{"formula": "RbHS", "sg": "P2_1/m", "xc": "DD-r2SCANH with spin-orbit coupling", "calculated band gap [eV]": 6.03}
{"formula": "SnNaTe2", "sg": "R-3m", "xc": "PBE", "net magnetic moment [μB/atom]": 0.00}
{"formula": "AgLi2", "sg": "P-3m1", "xc": "r2SCAN", "density [g/cm³]": 4.16, "cohesive energy [eV/atom]": 2.14, "states at Fermi level [per eV per atom]": 0.336}
{"formula": "KAsF6", "sg": "F-43m", "xc": "HSE06, on the structure from r2SCAN+rVV10", "electronic permittivity in HSE06": 1.77}
{"formula": "Rh2SrSi2", "sg": "I4/mmm", "xc": "PBEsol", "phonon-limited resistivity at 300 K [μΩ cm]": 14.4}
{"formula": "HfMgF6", "sg": "R-3", "xc": "r2SCAN, of the electrons alone, at long wavelengths", "refractive index": 1.406, "birefringence": 0.001}
{"formula": "zinc blende AlP", "experiment": "band gap 2.43 eV", "xc": "HSE06", "calculated band gap [eV]": 2.28}
{"formula": "NiMnO2", "sg": "Fd-3m", "xc": "r2SCAN+U", "net magnetic moment [μB/atom]": 0.00}
{"formula": "CdK4SbCl3", "sg": "P6_3/mmc", "xc": "a learned potential, on a structure that the potential relaxed and DFT didn't", "volume by a learned potential, on a structure that it relaxed and DFT didn't [Å³ per atom]": 31.79, "formation energy by a learned potential, on a structure that it relaxed and DFT didn't [eV per atom]": -1.636, "energy above rivals by a learned potential, on a structure that it relaxed and DFT didn't [meV per atom]": 29}
{"formula": "B2O3-II", "experiment": "B2O3 (amorphous): static permittivity 3.2 (trace sodium oxide impurity)", "xc": "PBEsol", "static dielectric constant": 6.3}
{"formula": "NdYSbTe3", "sg": "Pmm2", "xc": "r2SCAN+rVV10", "volume [Å³/atom]": 29.2}
{"formula": "Zr2Cu2Te5", "sg": "P-3m1", "xc": "r2SCAN", "net magnetic moment [μB/atom]": 0.00}
{"formula": "Y5RuGa", "sg": "C2", "xc": "r2SCAN", "root-mean-square Fermi velocity [10⁵ m/s]": 1.16}
{"formula": "NaTlHPO3", "sg": "C2", "xc": "r2SCAN, static, by perturbation theory", "powder-averaged static d [pm/V]": 1.77, "largest static d for like polarisations [pm/V]": 3.45}
{"formula": "ZrInSe2", "sg": "R-3m", "xc": "r2SCAN+rVV10", "volume [Å³/atom]": 25.6}
{"formula": "Na2NiF6", "sg": "P321", "xc": "r2SCAN", "volume [Å³/atom]": 13.0}
{"formula": "IBr2Cl", "sg": "P2_1/m", "xc": "HSE06", "calculated band gap [eV]": 2.24}
{"formula": "monoclinic NbLaO4", "experiment": "optical gap 4.35 eV (from a fit that allows for excitons, at an unstated temperature, by diffuse reflectance, on a powder)", "xc": "r2SCAN", "calculated least direct gap [eV]": 4.40}
{"formula": "LiCdBi", "sg": "F-43m", "xc": "r2SCAN", "formation energy [eV/atom]": -0.30}
{"formula": "Ti2Cs2O5", "sg": "C2/m", "xc": "HSE06", "calculated least direct gap [eV]": 5.17}
{"formula": "BiSn2Sr", "sg": "P4/mmm", "xc": "PBE", "formation energy [eV/atom]": -0.40}
{"formula": "GaIn2PS2", "sg": "P3m1", "xc": "r2SCAN+rVV10", "density [g/cm³]": 4.50, "energy above competing phases [meV/atom]": 46, "cohesive energy [eV/atom]": 3.60}
{"formula": "AlZn5", "sg": "Cmmm", "xc": "r2SCAN, Reuss's bound at 300 K", "Reuss bulk modulus at 300 K by r2SCAN [GPa]": 78}
{"formula": "VOBrCl", "sg": "C2", "xc": "r2SCAN+rVV10", "electrons' least distance to the next band, among the states near their edge [eV]": 0.00, "holes' least distance to the next band, among the states near their edge [eV]": 0.02}